compound	space group	case	functional	remark	theoretical band gap [eV]	expt.
Cu3O5Sr2	Cmmm	-	LDA	-	0.0	-
AuIn3	-	(100) film, thickness: approx. 10 Å	PBEsol	-	0.0	-
KO3Ru	R-3m	-	TM	-	0.0	-
Ta5Mo	C2/m	(100) surface, 4.9 Å film	HSE06	-	0.0	-
CMo2	R-3m	-	HISS	-	0.0	MoC0.5 (alloy, β, hexagonal, P63/mmc): band gap = 0 eV (a metal, no gap)
GeMnNi4Si5	Cm	-	HSE06	-	0.0	-
NiRh4(0 0 1) surface	Immm	film thickness 13.2 Å	WC	-	0.0	-
AlMg3Zn	C2/m	-	HSE06	-	0.0	-
IrNiScTi(1 1 0) surface	F-43m	film thickness 8.8 Å	PBEsol+DMFT	-	0.0	-
BaLaNO(1 0 0) surface	Pca21	film thickness 7.4 Å	HSE06	-	1.4	-
anticotunnite Li2O	-	-	r2SCAN	-	6.6	Li2O (Fm-3m): optical gap = 6.6 eV (optical absorption)
Br3Cs(0 1 0) surface	Pnma	film thickness 6.5 Å	r2SCAN	-	2.6	-
Sb2Te3Se2	Cm	-	evGW@r²SCAN	doubtful	0.5	-
L12 Fe3Pt	Pm-3m	-	r2SCAN	-	0.0	-
Al3Zn(0 1 0) surface	C2/m	film thickness 5.6 Å	HSE06	-	0.0	-
Li2O6RuSn	Pnn2	-	vdW-DF	-	0.0	-
Br2K(0 1 0) surface	C2/m	film thickness 7.4 Å	HSE06	-	3.2	-
Mo2NbPt(1 1 0) surface	Ama2	film thickness 10.2 Å	HSE06	-	0.0	-
MoCr	-	(110) film, about 10 Å thick, with Fe for the outermost Cr	v2-sregTM	-	0.0	-
Al4Fe5Ga	P4/mmm	-	HSE06	-	0.0	-
Ga4Al2AsSb5	C2	(100) surface, 19.2 Å film	r²SCAN+D3(BJ)-ATM	-	0.8	-
Al3TaTi2(0 1 0) surface	Cmmm	film thickness 11.9 Å	HSE06	-	0.0	-
Sr4SbBr5	C2/m	(010) surface, 9.2 Å film	HISS	-	1.8	-
Y8Ti	-	(100) film, about 10 Å thick ({110} on the underlying cubic axes)	r2SCAN	-	0.0	-